DFT results

r²SCAN gives a hafnium atom occupying a scandium lattice site (Hf_Sc) in ScZrRh2 (space group P4/mmm) (1 in 8) a substitution energy of 0.41 eV. GGA-PBEsol predicts that a (100) slab of CaRuBN (space group P4/nmm) (3.6 Å film) has a work function of 3.22 eV. GGA-PBEsol predicts that a film with its surfaces parallel to the (110) planes of MgYPt2 (about 7 Å thick, with In for the outermost Mg) has a mean distance to the nearest neighbour of 2.801 Å, a height between the outermost atoms of 5.126 Å and a distance from a replaced site to the nearest atom of the rest of the film of 2.827 Å. HSE12 predicts that a film with its surfaces parallel to the (111) planes of TaH2 (about 10 Å thick, with N for the outermost H) has a calculated band gap of 0.00 eV. HSE12 predicts that a (110) slab of Sr4RhAg2 (space group C2/m) (4.4 Å film) (remark: doubtful) has a work function of 2.29 eV. GGA-PBEsol gives a neutral interstitial hydrogen atom (H_i) in Sr2AgSn5 (space group I4mm) (32-atom cell, from the pure elements) a formation energy of -0.04 eV. GGA-PBEsol predicts that Ni (space group Fm-3m) has a volume of 10.4 Å³ per atom. Measurements on it find a volume of 10.94 Å³/atom (diffraction). MACE-MPA-0+D3(BJ) (machine-learned potential) gives Li2BeGeSe4 (space group I-4) an elastic constant C44 of 33.11 GPa, a highest zone-centre vibration of the computed cell of 502.3 cm⁻¹, a Poisson's ratio (Hill average) of 0.318, a longitudinal speed of sound in a polycrystal of 4.167 km/s, a transverse speed of sound in a polycrystal of 2.153 km/s and an elastic Debye temperature of 260.4 K. r²SCAN+rVV10 gives O substituting for F (site 1 of 3) in NiBF5 (space group C2/c) (1 in 20) (remark: not the ground state) a net spin moment of the cell of 9 μB and a largest spin moment on one atom of 1.823 μB. WC gives K2NaLiTe2 (space group P-4m2) a calculated band gap of 2.14 eV. PET-OMAD-S (machine-learned potential) predicts that InGa3AsSb3 (space group Amm2) has a volume of 28.4 Å³ per atom. GGA-PBEsol gives Pb3S2Se (space group C2/c) a shear modulus (Hill average) of 31.58 GPa, a Young's modulus (Hill average) of 80.06 GPa, a Poisson's ratio (Hill average) of 0.268, a longitudinal speed of sound in a polycrystal of 3.538 km/s and a transverse speed of sound in a polycrystal of 1.993 km/s.